DFT (PBEsol) run on trigonal CoNi3Cu2 (P3m1) finished: formation energy = 0.01 eV per atom
MACE-MPA-0 (machine-learned potential) run on tetragonal MgHg4Se4Te (I-4m2) finished: formation energy = -0.40 eV per atom
r2SCAN meta-GGA run on monoclinic Ba4Sr2Te3S3 (Cm) finished: formation energy = -2.21 eV per atom
HSE06 hybrid DFT run on BaSnSSe (Pmm2) finished: formation energy = -1.33 eV per atom
r²SCAN+D4 run on monoclinic In2AlGaAs2Sb2 (Pm) finished: formation energy = -0.30 eV per atom
BEEF-vdW run on MgAg2SiSe4 (I-42m) finished: formation energy = -0.50 eV per atom
DFT-LDA run on orthorhombic Hf2VIrO8 (Cmm2) (remark: doubtful: it includes the strain energy of another functional's geometry) finished: formation energy = -2.88 eV per atom
DFT (PBEsol) run on ZnIn6SnN8 (P-42m) finished: formation energy = 0.03 eV per atom
r²SCAN+SOC run on TiNbCu2Si4 (P4mm) finished: formation energy = -0.46 eV per atom
r²SCAN+rVV10 run on trigonal TiReSSe3 (P3m1) finished: formation energy = -0.73 eV per atom
r²SCAN+rVV10 run on trigonal HfZr3Pt2N2 (P3m1) (remark: doubtful: it includes the strain energy of another functional's geometry) finished: formation energy = -1.39 eV per atom
DFT (PBEsol) run on tetragonal Ni5PdCu2 (I4/mmm) finished: formation energy = 0.05 eV per atom
MACE-MPA-0 (machine-learned potential) run on orthorhombic barium stannate (BaSnO3) (Imma) finished: formation energy = -2.33 eV per atom
HSE06+D3(BJ) run on Ta2W2S7Se (P3m1) finished: formation energy = -1.08 eV per atom
DFT (PBEsol) run on cubic Ti4C3N (Pm-3m) finished: formation energy = -1.21 eV per atom
r2SCAN meta-GGA run on Tl3CO3F (P63/m) finished: formation energy = -1.40 eV per atom
HSE06 hybrid DFT run on cubic TaNbV4 (F-43m) finished: formation energy = -0.13 eV per atom
WC run on trigonal CaInAlF6 (P312) finished: formation energy = -3.19 eV per atom
DFT (PBEsol) run on tetragonal Ti2Mn2AlGa3 (I4mm) finished: formation energy = -0.32 eV per atom
AM05 run on hexagonal ZrAuHg4 (P6/mmm) finished: formation energy = -0.20 eV per atom
HSE06 hybrid DFT run on trigonal Pb3SSe2 (P-3m1) finished: formation energy = -0.59 eV per atom
HSE06 hybrid DFT run on orthorhombic KLaZr2O6 (Imm2) finished: formation energy = -3.36 eV per atom
DFT (PBEsol) run on PtAuGa (P63/mmc) finished: formation energy = -0.26 eV per atom
PET-MAD-S 1.6 (machine-learned potential) run on monoclinic Cs2SrSn2Se3S (Cm) finished: formation energy = -1.27 eV per atom
SCAN run on cubic zirconium disulfide (ZrS2) (Fd-3m) (remark: doubtful: it includes the strain energy of another functional's geometry) finished: formation energy = -1.85 eV per atom; vs experimental value: ZrS2 (P-3m1): formation enthalpy = -576.9 kJ/mol (at 298 K)
LAK run on tetragonal BeAg2SiTe4 (I-4) finished: formation energy = -0.19 eV per atom
mBEEF run on monoclinic Sr5CdO6 (C2/m) finished: formation energy = -2.67 eV per atom
DFT (PBEsol) run on tetragonal CaFe2S4 (I4/m) finished: formation energy = -0.83 eV per atom
r2SCAN meta-GGA run on tetragonal NaMg2AlSe4 (I-42m) finished: formation energy = -1.34 eV per atom
r²SCAN+D4 run on rhombohedral ThOHF (R-3m) finished: formation energy = -3.00 eV per atom
r2SCAN meta-GGA run on MnNiF6 (R-3) finished: formation energy = -2.53 eV per atom
r2SCAN meta-GGA run on NaCuInGaTe4 (I-4) finished: formation energy = -0.51 eV per atom